DFT (r2SCAN) run on Sc2Zr2FeRuCo2 (I4mm, no. 107) finished: a = 4.492 Å, c = 12.55 Å, D_calc = 7.174 g/cm^3, average nearest-neighbor distance = 2.724 Å, shortest center-to-vertex distance in the Sc coordination polyhedron = 2.748 Å, largest Sc–ligand distance in the first coordination shell = 3.176 Å
DFT (r2SCAN) run on MnP-type PtSi, under uniaxial strain of +1% in the [001] direction finished: a = 5.603 Å, b lattice parameter = 3.597 Å, c = 6.003 Å, D_calc = 12.25 g/cm^3, average nearest-neighbor distance = 2.417 Å, shortest center-to-vertex distance in the Si coordination polyhedron = 2.417 Å; vs experimental value: PtSi (Pnma): a = 5.595, b = 3.603, c = 5.932 Å (diffraction, on the paper's own axes); unstrained PtSi (MnP type, Pnma): density 12.394 g/cm³ (X-ray density)
DFT (r2SCAN) run on Au6LiAg (Cmmm, no. 65) finished: a = 5.722 Å, b lattice parameter = 8.262 Å, c = 5.752 Å, D_calc = 15.84 g/cm^3, average nearest-neighbor distance = 2.845 Å
DFT (r2SCAN) run on MgCd2Se3 (P3m1, no. 156) finished: a = 4.296 Å, c = 21.01 Å, D_calc = 4.808 g/cm^3, average nearest-neighbor distance = 2.614 Å
DFT (r2SCAN) run on hcp Ag, (11-20) plane strained biaxially by -1% (remark: doubtful: the k-mesh, or the interpolation on it, may be too coarse) finished: a = 2.874 Å, c = 4.748 Å; vs experimental value: unstrained Ag (P63/mmc): a = 2.93, c = 4.79 Å (diffraction)
DFT (r2SCAN) run on Cs2TeO3 (P321, no. 150) finished: a = 6.797 Å, c = 7.989 Å, D_calc = 4.586 g/cm^3, average nearest-neighbor distance = 2.278 Å; vs experimental value: a = 6.79, c = 7.972 Å
DFT (r2SCAN) run on TiAsSe (C2/m, no. 12) finished: a = 6.168 Å, b lattice parameter = 12.19 Å, c = 3.492 Å, D_calc = 6.190 g/cm^3, average nearest-neighbor distance = 2.561 Å, average nearest-neighbor distance around Se (CN = 4) = 2.669 Å
hybrid DFT (HSE06) run on CrF3 (R-3c) finished: a = 5.071 Å, c = 13.21 Å, D_calc = 3.692 g/cm^3, average nearest-neighbor distance = 1.908 Å, average nearest-neighbor distance around Cr (CN = 6) = 1.908 Å; vs experimental value: a = 4.98, c = 13.22 Å (trigonal), density 3.78 g/cm³ (specific gravity, anhydrous)
DFT (r2SCAN) run on Cd4Hg3S6Se (R3m, no. 160), at 1 gigapascals finished: a = 4.174 Å, c = 71.53 Å, D_calc = 6.104 g/cm^3, average nearest-neighbor distance = 2.546 Å
DFT (r2SCAN) run on Ba2Ag5LaSe5S (Cm, no. 8), (010) plane strained biaxially by -0.5% finished: a = 14.34 Å, b lattice parameter = 4.415 Å, c = 11.53 Å, D_calc = 6.292 g/cm^3, average nearest-neighbor distance = 2.733 Å, shortest center-to-vertex distance in the Ba coordination polyhedron = 3.294 Å
DFT (r2SCAN) run on Ca3GaO (Pm-3m, no. 221) finished: a = 4.769 Å, D_calc = 3.153 g/cm^3, average nearest-neighbor distance = 2.582 Å, average nearest-neighbor distance around Ca (CN = 2) = 2.384 Å
r2SCAN+D3(BJ) run on Zr3TiS8 (R-3m), at 8 GPa finished: a = 7.030 Å, c = 16.36 Å, D_calc = 4.113 g/cm^3, average nearest-neighbor distance = 2.451 Å, shortest center-to-vertex distance in the Zr coordination polyhedron = 2.504 Å, largest Zr–ligand distance in the first coordination shell = 2.517 Å
DFT (r2SCAN) run on Mg2ScPd2 (C2/m, no. 12) finished: a = 7.907 Å, b lattice parameter = 4.569 Å, c = 5.533 Å, D_calc = 5.780 g/cm^3, average nearest-neighbor distance = 2.756 Å, lattice angle β of the conventional cell = 118.2 deg
hybrid DFT (HSE06) run on Al2Ga2SbAs3 (Pmm2), +1.5% biaxial strain in the (001) plane finished: a = 4.168 Å, b lattice parameter = 4.169 Å, c = 11.42 Å, D_calc = 4.519 g/cm^3, average nearest-neighbor distance = 2.509 Å, shortest center-to-vertex distance in the Sb coordination polyhedron = 2.617 Å
DFT (r2SCAN) run on HgMoO4 (C2/c), +2.4% biaxial strain in the (100) plane (remark: doubtful: two programs disagree under PBEsol) finished: a = 11.13 Å; vs experimental value: HgMoO4 (C2/c): a = 11.282, b = 6.055, c = 5.154 Å (structure determination, on the paper's own axes)
DFT (r2SCAN) run on Ca2N2S (C2/c, no. 15), under uniaxial strain of -0.8% in the [010] direction finished: a = 13.74 Å, b lattice parameter = 3.892 Å, c = 6.744 Å, D_calc = 2.688 g/cm^3, average nearest-neighbor distance = 1.990 Å, shortest center-to-vertex distance in the Ca coordination polyhedron = 2.348 Å